Compound; Space group; Case; Theory; Remark; Calculated energy gap [eV]; experimental value
cubic diamond (C); -; -; HSE06@PBE; -; 5.3; band gap 5.45 eV (diamond, 298 K)
HfO2; -; (001) film, about 8 Å thick, with W for the outermost Hf; HSE06@PBE; -; 1.4; -
Mo₂S₃Se; No. 8; -; PBE+D3(BJ); -; 0.7; Mo2S3Se (alloy, P63/mmc): optical gap 1.79 eV (1 layer, photoluminescence)
CuAu-I ordered InGaAs₂; No. 115; -; revPBE; doubtful: the gap is so narrow that the bands may be crossed or inverted; 0.1; Ga0.5In0.5As (alloy): band gap 0.8 eV (polycrystal, 100 K, direct, n = 5e16 to 2.5e18 cm-3, photoconductivity)